Computed values

BeNiO3 (P6_3/mmc, hexagonal), ISPIN = 1; r2SCAN; formation energy per atom: -1.39 eV per atom
Sc2Cl3 (C2/m, monoclinic), gap: HSE06, wavelength: 589, thickness: 500; an independent-particle absorption spectrum (r2SCAN+rVV10, shifted to HSE06's gap); calculated optical absorption edge minus bandgap: 0.05 eV; polarization-dependent absorption edge shift: 0.16 eV; optical absorption coefficient α at 589 nm: 32.24 per μm; theoretical maximum solar cell efficiency for a film 500 nm thick: 31.3 %; index of refraction n for 589 nm light: 2.05; Δn(589 nm): 0.711
Hf3TiTe2 (C2/m); PBEsol; net magnetization: 0.00 μ_B/atom
YNi4In (F-43m, cubic); PBE; mass per unit volume: 8.27 g cm⁻³; signed distance to the hull of all other phases (positive above): -38 meV/atom; atomisation energy per atom: 4.64 eV per atom; D(EF): 0.74 per eV per atom
antifluorite Be2C; AFQMC on cohesion (against r2SCAN+rVV10); auxiliary-field quantum Monte Carlo correction to the cohesive energy: -0.28 eV per atom
SrPbI (P4/nmm); r2SCAN; net magnetization: 0.00 μ_B/atom
Ag2CoSe2 (Ibam); r2SCAN; signed distance to the hull of all other phases (positive above): 63 meV/atom; D(EF): 0.02 per eV per atom
Tm2Yb5O8 (R-3m, rhombohedral); r2SCAN; formation energy per atom: -3.40 eV per atom
NiIrZnAl (R-3m); r2SCAN; shear modulus G: 40 GPa; elastic modulus: 112 GPa
Sm2ZrN2S2 (R-3m); r2SCAN+rVV10 (remark: 4f levels left out); calculated min. direct gap: 0.92 eV
PdPb2 (I4/mcm, tetragonal); PBEsol; calculated band gap Eg: 0.00 eV [measured: band gap = 0 eV (C16, a metal, no gap)]
argyrodite Na6PS5I; r2SCAN+rVV10; volume: 28.1 Å³ per atom
SrCrMoO7 (C2/m); r2SCAN; mass per unit volume: 3.41 g cm⁻³; signed distance to the hull of all other phases (positive above): 44 meV/atom; atomisation energy per atom: 5.39 eV per atom
B2O3-I; r2SCAN0; calculated band gap Eg: 9.90 eV [measured: band gap = 9.0 eV (α, hexagonal)]
(BrF5)(ClF5) (Cm, monoclinic); diffusion Monte Carlo on cohesion (with LDA's fixed nodes); E_coh (DMC): 1.58 eV per atom
Zr2SiOS2 (P4/nmm, tetragonal); PBE; net magnetization: 0.00 μ_B/atom
Ca2MgSi2O7 (P2_1/c, monoclinic); r2SCAN; calculated min. direct gap: 5.46 eV
Sr2CoMoO6 (C2/m); PBE+U; formation energy per atom: -2.42 eV per atom [measured: Sr2CoMoO6 (I4/m): formation enthalpy = -2.511 eV/atom (powder, 298.15 K, drop solution calorimetry)]
NiRuF6 (R-3); PBE; calculated band gap Eg: 0.07 eV
Li2MgSnSe4 (P2/m, monoclinic); r2SCAN+rVV10; volume: 20.5 Å³ per atom
Tl2Cd3(CN2)4 (C2/m, monoclinic); r2SCAN+rVV10; mass per unit volume: 5.91 g cm⁻³; signed distance to the hull of all other phases (positive above): 26 meV/atom; atomisation energy per atom: 4.60 eV per atom
K2OsO2(OH)4 (I4/mmm, tetragonal); r2SCAN+rVV10; volume: 10.3 Å³ per atom [measured: volume = 11.30 Å³/atom (173 K, diffraction)]
CoFeCl4 (Imma, orthorhombic); r2SCAN+rVV10 (remark: the magnetic order is undecided); maximum local moment m_max: 3.57 μ_B
YRhTe (F-43m, cubic); r2SCAN; reaction energy for loss of tellurium as a solid: 1.78 eV per atom
Ga2SO2(SO4)2F2 (Cm, monoclinic); r2SCAN+rVV10; net magnetization: 0.00 μ_B/atom
NaTcO3 (Pnma, orthorhombic); r2SCAN; formation energy per atom: -1.77 eV per atom
Ca2YF7 (C2/c, monoclinic); PBEsol; formation energy per atom: -3.98 eV per atom
BeSiN2 (Cm, monoclinic); HSE06; volume: 8.3 Å³ per atom [measured: BeSiN2 (Pna21): volume = 8.36 Å³/atom (diffraction)]
YBiCl6 (P-6, hexagonal); r2SCAN+D4; calculated band gap Eg: 3.68 eV
Ba2CuO2F2 (I4/mmm); r2SCAN; mass per unit volume: 5.76 g cm⁻³; signed distance to the hull of all other phases (positive above): 68 meV/atom; atomisation energy per atom: 4.98 eV per atom; D(EF): 0.04 per eV per atom
Mn3O5 (P-1, triclinic); r2SCAN; volume: 10.4 Å³ per atom
CaGa2S4 (I-4, tetragonal); vdW-DF3-opt2; volume: 22.4 Å³ per atom [measured: CaGa2S4 (P21/c): volume = 22.55 Å³/atom (270 K, diffraction)]